DFT results

GGA-PBEsol predicts that InSnRbBr₄Cl₂ [C2] (remark: without LO-TO splitting) has a highest Γ-point phonon frequency of 230 cm^-1.

r2SCAN+D3(BJ)-ATM gives KYS2 [R-3m] (-1% biaxial strain in the (11-20) plane) a volume of 25.1 Å3/atom. Measurements on unstrained KYS2 (R-3m) find a volume of 25.54 Å³/atom (293 K, diffraction).

r²SCAN gives YLi₃As₂ [P3̄m1] (remark: without LO-TO splitting) a highest Γ-point phonon frequency of 446 cm^-1.

DD-r2SCANH gives Be2Cd2Se3S [Cm] (on the lattice of Be2Zn2Se3S) a calculated electronic band gap of 3.47 eV.

revTPSS predicts that ZnHfN2 [R-3m] has a me* of 0.55 m₀.

BLYP predicts that AlAu₂Ca [P6₃/mmc] has an average DOS within approximately ±0.2 eV of the Fermi level of 0.414 states/eV per atom.

HSE predicts that In₃Se₂S₂ [C2/m] (-4.5% biaxial strain in the (001) plane, other dimensions held) has a calculated electronic band gap of 0.00 eV.

HISS predicts that PbSn₄GeSi₂ [Cm] has a calculated electronic band gap of 0.00 eV.

GGA-PBEsol predicts that TaLi₇O₆ [R3] (-2.25% biaxial strain in the (11-20) plane) has a strain energy of 5.460 meV per atom and an average in-plane normal stress (+ tensile, − compressive) of -4.251 GPa.

PET-OMat-S (machine-learned potential) predicts that Rh₂Y₂Mg [Immm] (at 1.5 GPa) (remark: without LO-TO splitting) has a highest Γ-point phonon frequency of 317 cm^-1.

GGA-PBEsol predicts that AlCuSr₂ [R3m] has an average DOS within approximately ±0.2 eV of the Fermi level of 0.972 states/eV per atom, a G_Hill of 6.14 GPa, a polycrystalline Young's modulus (Hill) of 16.75 GPa, an elastic stiffness coefficient c11 of 35.22 GPa, an elastic stiffness coefficient c12 of 21.12 GPa and an elastic stiffness coefficient c13 of 14.36 GPa.

HSE gives GaAl₃Bi₄O₁₂ [P1̄] (on the lattice of Y4Al3GaO12) a lowest Γ-point phonon frequency excluding acoustic modes (imaginary reported as negative) of 52.71 cm^-1.

HSE gives Al₅Cu₃ [Pmm2] a calculated electronic band gap of 0.00 eV.

r2SCAN+rVV10 gives 2H-WSe2 [P63/mmc] (-1% uniaxial strain along [0001]) a volume of 20.6 Å3/atom. Measurements on unstrained WSe2 (P63/mmc) find a volume of 20.15 Å³/atom (diffraction).

HSE06@PBE gives GaAl2P3 [Imm2] a calculated minimum vertical band gap of 2.634 eV.

r²SCAN gives LiNaH₄O₂BrI [Pm] a volume of 15.8 Å3/atom.

r2SCAN+rVV10 predicts that WNbSSe₃ [P3m1] (remark: doubtful: it includes the strain energy of another functional's geometry) has a ΔEf of -0.87 eV per atom.

GGA-PBEsol predicts that HgCa₂Ge [Fm3̄m] (remark: without LO-TO splitting) has a highest Γ-point phonon frequency of 185 cm^-1.

DD-r2SCANH gives CdZn2O3 [P63mc] a calculated electronic band gap of 2.03 eV.

r²SCAN gives AgLa₅ [P4/mmm] (+3% biaxial strain in the (110) plane, other dimensions held) a mean nearest-neighbour distance of 3.521 Å, a shortest center-to-vertex distance in the Ag coordination polyhedron of 3.293 Å and a maximum first-shell Ag–neighbour separation r_max of 3.360 Å.

GW (G₀W₀@HSE06) predicts that Sc2AlN3 [P-3m1] (-0.5% biaxial strain in the (0001) plane) has a calculated minimum vertical band gap of 3.350 eV.

BEEF-vdW gives MgPt3Se8 [R-3m] a lowest Γ-point phonon frequency excluding acoustic modes (imaginary reported as negative) of 51.89 cm^-1.

GGA-PBEsol gives Cu₃Ni [Pmmm] a bulk modulus B0 of 181 GPa.

HSEsol gives MoKCs₂Br₆ [Fm3̄m] a highest spin magnetic moment among all atomic sites of 2.366 Bohr magnetons.